Computed values

r²SCAN gives HfZrN [P3m1] an incompressibility of 163 GPa. r²SCAN gives chalcopyrite ZnGeAs2 a volume per atom of 22.5 A^3/atom. In experiments on ZnGeAs2 (I-42d), the volume is 22.40 Å³/atom (diffraction).